Simulation summary

Within DFT-PBE, A15 CoV3 (remark: doubtful) is found to have a density of states within about 0.2 eV of the Fermi level of 0.765 states/eV per atom.
In2MnGeTe5 [P3m1] was studied in DFT (LDA), where its density of states within about 0.2 eV of the Fermi level equals 0.462 states/eV per atom, its spin polarisation near the Fermi level equals 6.84 % and its largest spin moment on one atom equals 3.728 μB.
tetragonal Ta2Si [I4/mcm] (+3% biaxial strain in the (100) plane) was studied in DFT-PBE, where its density of states within about 0.2 eV of the Fermi level equals 0.531 states/eV per atom.
Within DFT-PBE, orthorhombic Al3Cu [Cmmm] is found to have a density of states within about 0.2 eV of the Fermi level of 0.347 states/eV per atom, a mean Fermi velocity of 11.38 10⁵ m/s, a shear modulus (Hill average) of 39.98 GPa, a Young's modulus (Hill average) of 104.9 GPa, a Poisson's ratio (Hill average) of 0.312 and a longitudinal speed of sound in a polycrystal of 6.088 km/s.
rock-salt HfN was studied in DFT (LDA), where its density of states within about 0.2 eV of the Fermi level equals 0.292 states/eV per atom and its mean Fermi velocity equals 11.31 10⁵ m/s.
Within DFT-PBE, orthorhombic Sn4SiGe5 [Imm2] (+3% uniaxial strain along [010]) is found to have a density of states within about 0.2 eV of the Fermi level of 0.122 states/eV per atom, an energy relative to the unstrained cell of 5.719 meV/atom and a uniaxial stress, positive in tension of 2.083 GPa.
AgLiTa2S6 [Cmmm] was studied in rev-vdW-DF2, where its density of states within about 0.2 eV of the Fermi level equals 0.223 states/eV per atom.
Within DFT (r2SCAN), cubic Li2CuSb [Fm-3m] (on the lattice of NaLi2Sb) is found to have a density of states within about 0.2 eV of the Fermi level of 0.348 states/eV per atom, a mean Fermi velocity of 5.288 10⁵ m/s and a largest spin moment on one atom of 0.000 μB.
When FeO (Fm-3m) is measured, the ordered moment is 4.03 μB (for Fe, for the composition Fe₀.₉₉O, at 8 K, by neutron diffraction, on a powder). B1 FeO (+2.4% biaxial strain in the (111) plane, other dimensions held) was studied in DFT (r2SCAN), where its density of states within about 0.2 eV of the Fermi level equals 0.662 states/eV per atom, its mean Fermi velocity equals 2.971 10⁵ m/s, its spin polarisation near the Fermi level equals -99.42 %, its largest spin moment on one atom equals 3.687 μB, its energy relative to the unstrained cell equals 14.61 meV/atom and its mean in-plane stress, positive in tension equals 9.811 GPa.
hexagonal Sc2SeTe2 [P-6m2] (-2% biaxial strain in the (0001) plane) was studied in DFT-PBE (remark: doubtful), where its density of states within about 0.2 eV of the Fermi level equals 0.064 states/eV per atom.
Within DFT-PBEsol, ScTaInC [P63mc] (-0.8% biaxial strain in the (0001) plane) is found to have a density of states within about 0.2 eV of the Fermi level of 0.288 states/eV per atom, an energy relative to the unstrained cell of 2.408 meV/atom and a mean in-plane stress, positive in tension of -2.724 GPa.
TiPbS2Se2 [P3m1] (on the lattice of TiSnS2Se2) was studied in rev-vdW-DF2, where its density of states within about 0.2 eV of the Fermi level equals 0.348 states/eV per atom.
A15 AuTa3 was studied in WC, where its density of states within about 0.2 eV of the Fermi level equals 1.391 states/eV per atom.
Within LDA (VWN), CrB-type SrSi [Cmcm] (+2.4% biaxial strain in the (100) plane, other dimensions held) is found to have a density of states within about 0.2 eV of the Fermi level of 0.394 states/eV per atom.
Within PBE+D3(BJ), monoclinic SnVSe4 [P2/m] (+1.2% uniaxial strain along [001]) is found to have a density of states within about 0.2 eV of the Fermi level of 0.563 states/eV per atom, a spin polarisation near the Fermi level of 44.15 %, a largest spin moment on one atom of 0.903 μB, an energy relative to the unstrained cell of 0.975 meV/atom and a uniaxial stress, positive in tension of 1.111 GPa.
In experiments on MnSi (P213), the ordered moment is 0.4 μB (B20, for Mn, approximate, low-temperature helical phase). B20 MnSi was studied in DFT (LDA), where its density of states within about 0.2 eV of the Fermi level equals 0.898 states/eV per atom, its spin polarisation near the Fermi level equals -18.05 % and its largest spin moment on one atom equals 0.755 μB.
Within DFT-PBEsol, rhombohedral ZrCe [R-3m] (+1.5% biaxial strain in the (0001) plane) is found to have a density of states within about 0.2 eV of the Fermi level of 2.470 states/eV per atom, a mean Fermi velocity of 2.642 10⁵ m/s, an energy relative to the unstrained cell of 3.550 meV/atom and a mean in-plane stress, positive in tension of 1.767 GPa.
Within DFT (r2SCAN), HfTi3N4 [C2/m] (-2% biaxial strain in the (100) plane) is found to have a density of states within about 0.2 eV of the Fermi level of 0.393 states/eV per atom, an energy relative to the unstrained cell of 14.37 meV/atom and a mean in-plane stress, positive in tension of -11.49 GPa.
monoclinic VHf2TaC2 [Cm] (on the lattice of TaNb2VC2) was studied in DFT-PBE, where its density of states within about 0.2 eV of the Fermi level equals 0.905 states/eV per atom.
tetragonal NbSiC2 [P-4m2] was studied in RPBE, where its density of states within about 0.2 eV of the Fermi level equals 0.674 states/eV per atom and its mean Fermi velocity equals 3.344 10⁵ m/s.
Re2S3Se [P3m1] (on the lattice of W2S3Se) was studied in DFT (LDA), where its density of states within about 0.2 eV of the Fermi level equals 0.796 states/eV per atom and its largest spin moment on one atom equals 0.002 μB.
Within DFT-PBEsol, hexagonal Ta2Sb [P6_3/mmc] is found to have a density of states within about 0.2 eV of the Fermi level of 0.768 states/eV per atom.
Within DFT-PBEsol, TiWRuCu [P4mm] is found to have a density of states within about 0.2 eV of the Fermi level of 0.704 states/eV per atom and a mean Fermi velocity of 3.272 10⁵ m/s.
CoAgAl2 [P4/mmm] was studied in r²SCAN+rVV10, where its density of states within about 0.2 eV of the Fermi level equals 0.229 states/eV per atom, its mean Fermi velocity equals 8.807 10⁵ m/s, its spin polarisation near the Fermi level equals 19.14 % and its largest spin moment on one atom equals 0.782 μB.